formula  space group  case  theory  remark  result  expt.
HfPtSi  Pnma, No. 62  -  DFT-PBEsol  -  unit-cell parameter a 6.519 Å; unit-cell edge length b 3.867 Å; c-axis lattice parameter 7.496 Å; crystallographic density Dx 14.12 g/cm3; average nearest-neighbor distance 2.546 Å  a = 6.549, b = 3.883, c = 7.506 Å (diffraction, on the paper's own axes)
Sb3SiTi2  P-4m2, No. 115  -  DFT-PBEsol  -  volume per atom 19.3 Å³ per atom  -
Cu5Si  R32, No. 155  with the lattice vectors of Cu5Ge  DFT-PBEsol  without LO-TO splitting  highest optical phonon frequency at Γ 261 cm-1  -
ordered Ba0.75Sr0.25GaSi  P-6m2, No. 187  -  HISS  -  mean density of states in a window of roughly ±0.4 eV centred on EF 0.339 states/eV per atom  -